Simulation summary

| Compound | Symmetry | Case | Theory | Remark | Result | lab value |
|---|---|---|---|---|---|---|
| ScGaN2 | R-3m | +2% biaxial strain in the (0001) plane, other dimensions held | revTPSS | - | theoretical smallest direct gap 2.569 eV | - |
| diamond cubic Si | Fd-3m | at 6 GPa | PET-OMAD-S (machine-learned potential) | without LO-TO splitting | top optical phonon 538 cm-1 | Si (Fd-3m) at ambient pressure: highest zone-centre phonon 520 cm⁻¹ (Raman scattering) |
| RbYTe2 | R-3m | - | DFT-LDA | - | mean electron mass 0.43 m_e | - |
| B1 lead monoselenide | - | -2.4% equibiaxial strain in (001) | PET-MAD-S 1.6 (machine-learned potential) | - | volume 28.4 Å³/atom | unstrained PbSe (Fm-3m): volume 28.71 Å³/atom (diffraction) |
| rock-salt strontium monosulfide | Fm3̄m, No. 225 | uniaxial strain ∥ [001]: -0.5% | HSE06@PBE | - | theoretical band gap 3.46 eV | unstrained SrS (face-centred cubic, Fm-3m): band gap 4.3 eV |
| cuprite (red copper oxide) | - | uniaxial strain ∥ [001]: +1% | rigid-ion Morse (force field) | - | energy relative to the unstrained cell -0.050 meV/atom; uniaxial stress, positive in tension -0.124 GPa | - |
| LaCl₃ (lanthanum trichloride) | Fm3̄m, No. 225 | - | r2SCAN meta-GGA | - | density 4.523 g/cm³; mean distance to the nearest neighbour 3.081 Å; lattice constant a 7.115 Å; mean distance from the Cl site to its 8 nearest neighbours 3.081 Å | LaCl3 (hexagonal, P63/m): density 3.79 g/cm³ |
| zinc-blende CdSe | F-43m | - | GGA-PBEsol | - | lattice constant a 6.090 Å; density 5.629 g/cm³; mean distance to the nearest neighbour 2.637 Å | a = 6.077 Å (zinc blende, perpendicular to surface, X-ray diffraction), density 5.74 g/cm³ (zincblende, 300 K) |
| Ti₂InN | P6₃/mmc, No. 194 | - | GGA-PBEsol | - | density of states within about 0.2 eV of the Fermi level 0.557 states/eV per atom | - |
| hexagonal H₂CdO₂ | - | +1% equibiaxial strain in (0001) | HSE06@PBE | - | theoretical smallest direct gap 3.646 eV | - |
| TaGa3 | I4/mmm | - | optB88-vdW | - | density of states within about 0.2 eV of the Fermi level 0.242 states/eV per atom; mean Fermi velocity 3.762 10⁵ m/s | - |
| zinc-blende InP | F-43m | -0.75% biaxial strain in the (001) plane | PET-OMat-S+D3(BJ) (machine-learned potential) | - | volume 25.4 Å³/atom | unstrained InP (F-43m): volume 25.03 Å³/atom (diffraction) |